Crystal  Symmetry  System  Functional  Remark  Result  experimental value
In2Sc3AlN6  Pm, monoclinic  -  MACE-MPA-0+D3(BJ) (machine-learned potential)  -  volume 11.2 Å³ per atom  -
BaNa2GeSSe3  P1, triclinic  -  r2SCAN meta-GGA  -  hole mass (harmonic mean over directions) 1.139 m_e; energy relative to the Cm order -3.421 meV/atom  -
MnGe2  I4/mmm, tetragonal  -  DFT (PBEsol)  -  lattice constant a 3.201 Å; lattice constant c 7.863 Å; density 8.254 g/cm³; mean distance to the nearest neighbour 2.530 Å  -
Ca4AgGeN2  Amm2  -  rSCAN  -  density of states within about 0.2 eV of the Fermi level 0.151 states/eV per atom  -
TiAl2  Cmmm, orthorhombic  -  DFT (PBEsol)  -  lattice constant a 3.904 Å; lattice constant b 12.06 Å; lattice constant c 3.973 Å; density 3.616 g/cm³; mean distance to the nearest neighbour 2.713 Å  a = 3.959, b = 12.094 Å (diffraction, on the paper's own axes); TiAl2 (I41/amd): density = 3.512 g/cm³ (X-ray density)
Nb4MoIr3  I4/mmm, tetragonal  -  r2SCAN meta-GGA  -  formation energy -0.33 eV per atom  -
B1 cadmium(II) telluride  -  +0.8% uniaxial deformation along [001]  DFT (PBEsol)  -  density of states within about 0.2 eV of the Fermi level 0.461 states/eV per atom; mean Fermi velocity 5.970 10⁵ m/s; energy relative to the unstrained cell 0.366 meV/atom; uniaxial stress, positive in tension 0.623 GPa  -
Heusler Co2FeGe  Fm-3m, cubic  -  HSEsol  -  magnetic moment 1.50 μB per atom  saturation moment per atom = 1.39 μB (at 4.2 or 5 K)
CaLa2HfO6  P-6m2  -  SevenNet-l3i5 (machine-learned potential)  -  volume 16.3 Å³ per atom  -
Ti2AlO5  Cmcm  -  r2SCAN meta-GGA  -  volume 10.8 Å³ per atom  -
C6H6ClNO  P2_1, monoclinic  -  r²SCAN+D3(BJ)  -  calculated band gap 3.90 eV  -
TiSiC2  Pmc21  -  r²SCAN50  -  volume 11.1 Å³ per atom  -
C5H8BrIN2OSe  P-1, triclinic  -  r2SCAN meta-GGA  -  calculated smallest direct gap 2.603 eV  -
ordered Ga0.5Al0.5Te0.125Se0.875  P3m1, trigonal  (0001) biaxial strain, ε = -1.5%  rev-vdW-DF2  -  volume 25.1 Å³ per atom  -
Mn5Co3PtNi  P4mm, tetragonal  -  MACE-MPA-0 (machine-learned potential)  -  formation energy -0.12 eV per atom  -
YAlB2O6  R-3, rhombohedral  -  r2SCAN meta-GGA  -  calculated band gap 6.15 eV  -
wolframite-type NiMoO4  P2/c  -3% biaxial strain in the (001) plane  HLE17  -  magnetic moment 0.33 μB per atom  -
Mn2Ni3  R-3m, rhombohedral  under biaxial strain of -3.6% in the (10-10) plane, other dimensions fixed  r2SCAN meta-GGA  doubtful  density of states within about 0.2 eV of the Fermi level 1.225 states/eV per atom; largest spin moment on one atom 1.176 μB  -
Nb3Mo2WC2N4  Cm  -  DFT (PBEsol)  -  density of states within about 0.4 eV of the Fermi level 0.294 states/eV per atom  -
ordered Cs0.25Rb0.25K0.5Cl  P2/m, monoclinic  -  AM05  doubtful  hole mass (harmonic mean over directions) 1.950 m_e  -
NpAl3  Pm-3m, cubic  +1.5% uniaxial deformation along [110]  LDA (VWN)  not the ground state  magnetic moment 0.96 μB per atom  -
MgGa2SiN4  I-42m  -  mBJ  -  calculated band gap 4.03 eV  -
lithium tetraselenophosphate  Pmn2_1, orthorhombic  -  rMS-RPBEl  -  hole mass (harmonic mean over directions) 1.219 m_e  -
Pt2NiRu3  R3m, rhombohedral  with the lattice vectors of Pt2NiAl3  optB86b-vdW  -  calculated band gap 0.00 eV  -